DFT results

Calculations on MgCd3Ge2O8 [R-3m] with PBEsol (remark: doubtful) yield a mean electronic relative permittivity of 4.731, a mean lattice thermal conductivity at 300 K of 6.963 W/(m K), a lattice thermal conductivity across the c axis at 300 K of 6.271 W/(m K), a lattice thermal conductivity along the c axis at 300 K of 8.348 W/(m K), a mean lattice thermal conductivity at 300 K with a single isotope of each element of 7.086 W/(m K) and a long-wavelength refractive index (mean over directions) of 2.175.
With AM05, we obtain for Na2MgZnB2N4 [C222] a mean electronic relative permittivity of 3.380 and a long-wavelength refractive index (mean over directions) of 1.838.
With PBEsol, we obtain for Ag3NbS2Te2 [Cmm2] a mean electronic relative permittivity of 6.842 and a long-wavelength refractive index (mean over directions) of 2.616.
With PBEsol, we obtain for GePbS4 [I-4] (remark: doubtful) a mean electronic relative permittivity of 8.154 and a long-wavelength refractive index (mean over directions) of 2.856.
Calculations on Cs3KH4O4 [P1] with PBEsol yield a mean electronic relative permittivity of 2.978 and a long-wavelength refractive index (mean over directions) of 1.726.
Calculations on ScInZnSe3 [Cmcm] (-1% biaxial strain in the (010) plane) with PBEsol (remark: doubtful) yield a mean electronic relative permittivity of 11.44 and a long-wavelength refractive index (mean over directions) of 3.382.
With r²SCAN+D3(BJ), we obtain for Li2BiSbSe4 [P2/m] (remark: doubtful) a mean electronic relative permittivity of 11.67 and a long-wavelength refractive index (mean over directions) of 3.416.
Calculations on Sr2HgO2Cl2 [C2/m] with AM05 yield a mean electronic relative permittivity of 3.537 and a long-wavelength refractive index (mean over directions) of 1.881.
With EV93, we obtain for BeAg2SiS4 [I-4] a mean electronic relative permittivity of 5.821, a long-wavelength refractive index (mean over directions) of 2.413 and a birefringence (extraordinary less ordinary index) of -0.100.
Calculations on CsBr2 [C2/m] with HLE16 yield a mean electronic relative permittivity of 3.126 and a long-wavelength refractive index (mean over directions) of 1.768.
Calculations on K3RbPd2O4 [Cm] with PBEsol yield a mean electronic relative permittivity of 4.414 and a long-wavelength refractive index (mean over directions) of 2.101.
Calculations on Ba3MgCd2O6 [C2] with PBEsol yield a mean electronic relative permittivity of 4.229 and a long-wavelength refractive index (mean over directions) of 2.056.
Calculations on BiTaO4 [C2/c] with SG4 yield a mean electronic relative permittivity of 6.310 and a long-wavelength refractive index (mean over directions) of 2.512.
Calculations on YScAl2N4 [P2/m] with PBEsol (remark: doubtful) yield a mean electronic relative permittivity of 8.216 and a long-wavelength refractive index (mean over directions) of 2.866.
With r²SCAN+D3(BJ), we obtain for beta-Si3N4 a mean electronic relative permittivity of 4.005, a long-wavelength refractive index (mean over directions) of 2.001 and a birefringence (extraordinary less ordinary index) of 0.020. In experiments on it, the electronic permittivity is 4 and the refractive index is 2.05 (β, at 589 nm, least principal value, depends strongly on additives or impurities).
With PBEsol, we obtain for MgZn5Te6 [P3m1] (remark: doubtful) a mean electronic relative permittivity of 8.227 and a long-wavelength refractive index (mean over directions) of 2.868.
With PBEsol, we obtain for MgCdS2 [I-42d] a mean electronic relative permittivity of 5.008, a long-wavelength refractive index (mean over directions) of 2.238 and a birefringence (extraordinary less ordinary index) of 0.002.
Calculations on In2Ga2AlAs5 [Imm2] with r2SCAN (remark: doubtful) yield a mean electronic relative permittivity of 11.22 and a long-wavelength refractive index (mean over directions) of 3.349.
Calculations on Ba3Sr3SSe3Te2 [Cm] with PBEsol yield a mean electronic relative permittivity of 5.710 and a long-wavelength refractive index (mean over directions) of 2.390.
With r²SCAN+D3(BJ), we obtain for ZrO2 [C2/m] a mean electronic relative permittivity of 4.009 and a long-wavelength refractive index (mean over directions) of 2.002. Measurements on ZrO2 (phase not stated) find an electronic permittivity of 4.8 (refractive index squared) and a refractive index of 2.05.
With PBEsol, we obtain for Ba4SbCl5 [Immm] (remark: doubtful: differences from other cells or methods may come from unequal k-meshes, smearings or other settings) a mean electronic relative permittivity of 4.220.
Calculations on brownmillerite Ba2In2O5 (+2% biaxial strain in the (001) plane) with PBEsol (remark: doubtful) yield a mean electronic relative permittivity of 4.729 and a long-wavelength refractive index (mean over directions) of 2.175.
With HLE16, we obtain for Na3HF2 [Immm] (+0.8% uniaxial strain along [001]) a mean electronic relative permittivity of 1.832 and a long-wavelength refractive index (mean over directions) of 1.353.
With PBEsol, we obtain for Tl2GeClBr3 [Immm] (remark: doubtful) a mean electronic relative permittivity of 7.109 and a long-wavelength refractive index (mean over directions) of 2.666.